| Compound | Symmetry | System | Method | Remark | Result | experimental value |
|---|---|---|---|---|---|---|
| CdPbO₃ | R3̄, rhombohedral | - | PBEsol | - | shear modulus (Hill average) 37.92 GPa; Young's modulus (Hill average) 103.3 GPa; elastic constant C11 217.2 GPa; elastic constant C12 126.5 GPa; elastic constant C13 85.98 GPa; elastic constant C33 139.8 GPa | - |
| Hf2CAs | R3m | - | PET-MAD-S 1.6 (machine-learned potential) | - | shear modulus (Hill average) 115.7 GPa; Young's modulus (Hill average) 278.9 GPa; elastic constant C11 281.8 GPa; elastic constant C12 66.81 GPa; elastic constant C13 101.2 GPa; elastic constant C33 326.9 GPa | - |
| MnCo₂AuN | P4/mmm, tetragonal | - | PBEsol+DMFT | - | computed band gap 0.00 eV | - |
| Ba₆NaCd₂In₃ | Immm, orthorhombic | biaxially strained by +2% in the (010) plane | PET-OMAD-S (machine-learned potential) | without LO-TO splitting | highest zone-center phonon frequency 121 cm-1 | - |
| LiLuS2 | P-3m1 | - | PBEsol | - | elastic Debye temperature 307.4 K | - |
| In6AlAs6Bi | R3m | - | r²SCAN | - | density 5.627 g/cm³; mean distance to the nearest neighbour 2.642 Å; lattice constant a 4.332 Å; lattice constant c 74.86 Å; mean distance from the Bi site to its 4 nearest neighbours 2.796 Å | - |
| Ca₃Ag₂Zn₂P₄ | P3̄m1, trigonal | - | PET-OMat-S (machine-learned potential) | - | bulk modulus 64 GPa | - |
| GaAlInB₂N₅ | Cm, monoclinic | (001) plane strained biaxially by -2.4%, remaining dimensions unchanged | PBEsol | - | energy relative to the unstrained cell 18.70 meV/atom; mean in-plane stress, positive in tension -14.01 GPa | - |
| half-Heusler ZrPdSn | - | - | LDA | - | volume 20.3 Å³/atom | volume 21.05 Å³/atom (diffraction) |
| TaNbMo8 | Cmmm | +2% biaxial strain in the (001) plane | BEEF-vdW | - | volume 16.7 Å³/atom | - |
| AgCu₂Sn₂ | P6̄m2, hexagonal | - | LDA | - | formation energy 0.28 eV/atom | - |
| LaNiCuSi | P6₃mc, hexagonal | - | PBEsol | - | phonon-limited resistivity at 300 K 33.9 μΩ cm | - |
| Ga2Al4N3P3 | Cm | - | r²SCAN | - | volume 15.1 Å³/atom | - |
| Sn4SiGe3 | Cm | +1% uniaxial strain along [001], other dimensions held | PBEsol+D3(BJ) | - | energy relative to the unstrained cell 0.883 meV/atom; uniaxial stress, positive in tension 0.908 GPa | - |
| MgZr₂Al | P4/mmm, tetragonal | - | PET-OMAD-S (machine-learned potential) | - | bulk modulus 81 GPa | - |
| Co₂Sn₂Ge | P3̄m1, trigonal | - | SevenNet-0 (machine-learned potential) | doubtful: it relaxed to a cell whose proportions differ from the given one's by over 8% | elastic constant C44 21.96 GPa; Poisson's ratio (Hill average) 0.408; longitudinal speed of sound in a polycrystal 3.987 km/s; transverse speed of sound in a polycrystal 1.568 km/s; elastic Debye temperature 206.0 K | - |